Calculations on cubic ZrFe₂Sn (space group No. 225) with DFT (PBEsol) (remark: without LO-TO splitting) yield a highest optical phonon frequency at Γ of 244 cm-1.

With r2SCAN+SOC, we obtain for trigonal Zr₃Pt₂NiGe₃ (space group No. 156) (biaxially strained by +1% in the (112̄0) plane, cell otherwise fixed) (remark: doubtful) an average electron effective mass of 1.19 m_0.

Calculations on tetragonal WRu₈ (space group No. 139) with DFT (r2SCAN) yield a V/N of 13.8 Å³ per atom.

Calculations on trigonal HfNbTe₄ (space group No. 164) with r2SCAN+rVV10 yield a DOS within ~0.4 eV of EF of 0.431 states/eV per atom.

With r2SCAN+D3(BJ)-ATM, we obtain for monoclinic C₁₀H₈N₃O₆V (space group No. 5) an enthalpy of formation of -0.62 eV/atom.

With SevenNet-0 (machine-learned potential), we obtain for tetragonal NbAg₈ (space group No. 139) a modulus of rigidity (Hill average) of 19.27 GPa, a modulus of elasticity (Hill average) of 54.21 GPa, a C11 of 125.2 GPa, a C12 of 79.78 GPa, a C13 of 88.85 GPa and a C33 of 108.7 GPa.

With r2SCAN+rVV10, we obtain for VSTe (space group P2/m) a V/N of 21.7 Å³ per atom.

With rSCAN, we obtain for CdMnSe2 (space group R3m) (remark: not the ground state) a computed E_gap of 0.72 eV.

With vdW-DF, we obtain for MnP-type PdGe a computed E_gap of 0.00 eV.

Calculations on Au7AgCuSn3 (space group Imm2) (+2.4% uniaxial strain along [010], other dimensions held) with DFT (r2SCAN) yield a DOS within ~0.4 eV of EF of 0.304 states/eV per atom, a strain-induced change in total energy of 3.975 meV per atom and a σ (uniaxial, tension positive) of 2.683 GPa.

With DFT (PBEsol), we obtain for rhombohedral AgVF₆ (space group No. 148) (remark: without LO-TO splitting) a highest optical phonon frequency at Γ of 622 cm-1.

Calculations on PtPd2Al (space group Fmmm) with DFT (PBEsol) yield an enthalpy of formation of -0.68 eV/atom.

Calculations on monoclinic LuSbO₄ (space group No. 13) (using the LuBiO₄ cell parameters) with hybrid DFT (HSE06) yield a computed E_gap of 3.34 eV.

With hybrid DFT (HSE06), we obtain for monoclinic Pt₃TeSe₃S₂ (space group No. 8) ((010) plane strained biaxially by -3%) a computed E_gap of 0.00 eV.

With rev-vdW-DF2, we obtain for monoclinic CaTiP₂O₈ (space group No. 12) a computed E_gap of 2.33 eV.

Calculations on tetragonal Mg₃LiHg₂ (space group No. 123) with MN12-SX yield a computed E_gap of 0.00 eV.

With DFT (PBEsol), we obtain for B20 MnSi (space group P213) (+1% biaxial strain in the (110) plane) a net magnetization of 0.47 Bohr magnetons per atom. Measurements on unstrained MnSi (P213) find a saturation moment per atom of 0.2 μB (below Curie temperature).

With PET-MAD-S 1.6 (machine-learned potential), we obtain for LaHg2Tl (space group Fm-3m) a softest optical mode frequency at q = 0 (negative if unstable) of 70.83 cm-1.

Calculations on tetragonal WRu₂Ni₃Al₄ (space group No. 99) with DFT (r2SCAN) yield a reflectance (589 nm) of 47.65 %, an optical constant n at 589 nm of 2.996, a 589 nm extinction coefficient of 2.631, an optical constant n at 193 nm of 1.787 and a 193 nm extinction coefficient of 2.171.

Calculations on cubic ZnGa₂Se₄ (space group No. 227) with TASK yield an average electron effective mass of 0.41 m_0.

Calculations on wurtzite CdS (space group No. 186) (strained +1.5% in shear between [0001] and [112̄0]) with hybrid DFT (HSE06) yield a mean distance to the closest neighbouring atom of 2.548 Å, a minimum first-shell coordination distance d_min of Cd of 2.548 Å and a distance from cadmium to the furthest atom in its first coordination sphere of 2.556 Å.

With DFT-LDA, we obtain for CoIr2In3 (space group P-3m1) a computed E_gap of 0.00 eV.

Calculations on orthorhombic MnFePtNi₅ (space group No. 38) with HSEsol yield a DOS within ~0.2 eV of EF of 0.160 states/eV per atom, a spin polarization ratio near the Fermi energy of 26.38 % and a largest local spin magnetic moment μ_spin of 3.950 μ_B.

With hybrid DFT (HSE06), we obtain for tetragonal Ga₄SnSb₂Se (space group No. 121) a V/N of 28.0 Å³ per atom.

With DFT (r2SCAN), we obtain for hexagonal Ti₅Sn₃ (space group No. 193) an a-axis length of 8.046 Å, a c-axis lattice parameter of 5.427 Å, a crystallographic density Dx of 6.499 g/cm3 and a mean distance to the closest neighbouring atom of 2.745 Å. Experiment gives Ti5Sn3 (P63/mcm) a = 8.049 Å (Mn5Si3 type).

With DFT (r2SCAN), we obtain for orthorhombic Y₂PbSi (space group No. 38) a DOS within ~0.2 eV of EF of 0.483 states/eV per atom, an average vF of 4.867 10⁵ m/s, a modulus of rigidity (Hill average) of 44.63 GPa, a modulus of elasticity (Hill average) of 111.5 GPa, a ν_VRH of 0.249 and a longitudinal acoustic velocity (polycrystalline average) of 4.447 km s⁻¹.

Calculations on monoclinic TlTaO₄ (space group No. 13) with hybrid DFT (HSE06) yield an average electron effective mass of 0.68 m_0.

Calculations on triclinic C₆H₁₇AsN₂O₅ (space group No. 2) with rVV10 (remark: doubtful: the cell isn't fully relaxed) yield a V/N of 8.3 Å³ per atom. Experiment gives it a volume of 8.40 Å³/atom (120 K, diffraction).

Calculations on monoclinic C₄H₄N₈ (space group No. 14) (pressure: 6 GPa) with r2SCAN+D3(BJ) yield a computed E_gap of 2.15 eV.

Calculations on RbLiMoO4 (space group P63) with B1WC yield a V/N of 17.9 Å³ per atom.

Calculations on orthorhombic Cd₄SeTeS₂ (space group No. 38) ((100) plane strained biaxially by +1.6%) with PBEsol+D3(BJ) (remark: doubtful: the gap is so narrow that the bands may be crossed or inverted) yield a computed E_gap of 0.06 eV.

With PET-OMat-S (machine-learned potential), we obtain for monoclinic GaInAl₂N₄ (space group No. 12) (+0.75% [001] uniaxial strain) a V/N of 10.0 Å³ per atom.